Computed values

According to GGA-PBEsol, CoMo3Fe3 (No. 107) has a calculated band gap of 0.00 eV. According to HISS, Pd4Ag (Immm) has a calculated band gap of 0.00 eV. In experiments on bulk NbYO4 (C2/c), the band gap is 4.4 eV (transmittance). According to HSE12s, the (101) surface plane of T-NbYO4 (14.0 Å thick) (remark: doubtful: the cells may differ in a second way, such as a distortion that only some of them made, so their differences needn't come from the stated change) has a calculated band gap of 5.47 eV. At the DFT-LDA level, the (100) surface plane of Al2InAs3 (No. 31) (12.3 Å thick) shows a calculated band gap of 1.07 eV. At the HSE level, the (100) surface plane of ZnIrY (No. 63) (4.1 Å thick) shows a calculated band gap of 0.00 eV. At the HSE level, the (11-20) surface plane of BiPtLa (No. 186) (4.7 Å thick) shows a calculated band gap of 0.66 eV. At the HSE level, La3B2N4 (Immm) shows a calculated band gap of 0.00 eV. At the r²SCAN level, Pt3Ge4 (No. 12) shows a calculated band gap of 0.00 eV.